First-principles data

With LDA, we obtain for hexagonal barium sulphide (BaS) [P63/mmc] a mean atomic volume of 31 Å³ per atom. In experiments on BaS (Fm-3m), the volume is 32.58 Å³/atom (diffraction).

With OFR2, we obtain for fcc aluminium (-2.4% uniaxial strain parallel to [111]) (remark: doubtful: the k-mesh, or the interpolation on it, may be too coarse) a mean atomic volume of 16 Å³ per atom. Measurements on unstrained Al (Fm-3m) find a volume of 16.41 Å³/atom (diffraction).

Calculations on Al3InSi2O10 [Pnn2] with SevenNet-l3i5 (machine-learned potential) yield a mean atomic volume of 12 Å³ per atom.

Calculations on cubic Sr2GaNbO6 [Fm-3m] with optB88-vdW yield a mean atomic volume of 13 Å³ per atom.

Calculations on tetragonal PtAu2Cu4 [I4/mmm] with r²SCAN yield a mean atomic volume of 15 Å³ per atom.

With r²SCAN, we obtain for monoclinic ordered In0.25Al0.25Ga0.5P0.75As0.25 [Pm] a mean atomic volume of 22 Å³ per atom.

With LDA, we obtain for tetragonal LaYO2H2 [P-4m2] (2/2 superlattice) a mean atomic volume of 13 Å³ per atom.

With PBEsol, we obtain for tetragonal SrRh2B2N [I4/mmm] (pressure: 5 GPa) a mean atomic volume of 12 Å³ per atom.

Calculations on Li2InGaTe4 [I-42m] with HSE06 yield a mean atomic volume of 31 Å³ per atom.

Calculations on rhombohedral barium hexafluorostannate (BaSnF6) [R-3] with PBEsol yield a mean atomic volume of 15 Å³ per atom.

With r2SCAN+rVV10, we obtain for rhombohedral WTe3Se8 [R-3m] (pressure: 3 GPa) a mean atomic volume of 25 Å³ per atom.

Calculations on hexagonal NaBaP [P-62m] with PBEsol yield a mean atomic volume of 27 Å³ per atom. In experiments on it, the volume is 28.37 Å³/atom (diffraction).

With PBEsol+D3(BJ)+U, we obtain for CaZn2GaSi [I4mm] a mean atomic volume of 17 Å³ per atom.

Calculations on GaAl2Sb3 [Immm] with PET-OMAD-S (machine-learned potential) yield a mean atomic volume of 23 Å³ per atom.

Calculations on tetragonal copper zinc tin sulfide (Cu2ZnSnS4) [I-4] (+3% uniaxial strain parallel to [001]) with PBEsol yield a mean atomic volume of 20 Å³ per atom. Experimentally, unstrained Cu2ZnSnS4 (I-4) has a volume of 20.02 Å³/atom (293 K, diffraction).

With PET-OMat-S (machine-learned potential), we obtain for monoclinic AlGa4NPAs3 [Cm] a mean atomic volume of 20 Å³ per atom.

Calculations on monoclinic Ba4Cd2Bi3As [Cm] with r2SCAN+SOC yield a mean atomic volume of 38 Å³ per atom.

With SCAN+rVV10, we obtain for TeBr3 [Cm] (at 1.5 GPa) a mean atomic volume of 31 Å³ per atom.

With HSE06, we obtain for monoclinic Ba4AsSe2I [P2/m] a mean atomic volume of 39 Å³ per atom.

With LDA, we obtain for monoclinic Rb2Te5 [C2/m] a mean atomic volume of 36 Å³ per atom.

Calculations on orthorhombic WV2Si6 [C222] with PET-OMAD-S (machine-learned potential) yield a mean atomic volume of 13 Å³ per atom.

Calculations on Pt2CuZn [Fm-3m] with PBEsol yield a mean atomic volume of 14 Å³ per atom.

With PET-OMat-S (machine-learned potential), we obtain for V5Cr [P4/mmm] a mean atomic volume of 13 Å³ per atom.

Calculations on P2Se [P21/m] with r2SCAN+rVV10 yield a mean atomic volume of 21 Å³ per atom.

Calculations on B20 PdAl ((001) plane strained biaxially by +2%) with MEAM (force field) yield a mean atomic volume of 14 Å³ per atom.

With rVV10, we obtain for monoclinic TlGaO2Cl2 [C2/c] a mean atomic volume of 19 Å³ per atom.

Calculations on rhombohedral MgZrN2 [R-3m] (pressure: 15 GPa) with vdW-DF-C09 yield a mean atomic volume of 11 Å³ per atom.

Calculations on Rb2YScS4 [P2/m] with PBEsol yield a mean atomic volume of 25 Å³ per atom.

With r²SCAN, we obtain for In2GaAs2Sb [P3m1] (+0.8% uniaxial strain along [0001]) a mean atomic volume of 29 Å³ per atom.

With r²SCAN, we obtain for orthorhombic LaRuNi [Imma] a mean atomic volume of 18 Å³ per atom.

Calculations on tetragonal CuGa2AsS2 [I-4m2] (+1% uniaxial strain parallel to [100]) with r²SCAN yield a mean atomic volume of 20 Å³ per atom.

With PBE0, we obtain for tetragonal Mg2AgGaS4 [I-42m] a mean atomic volume of 22 Å³ per atom.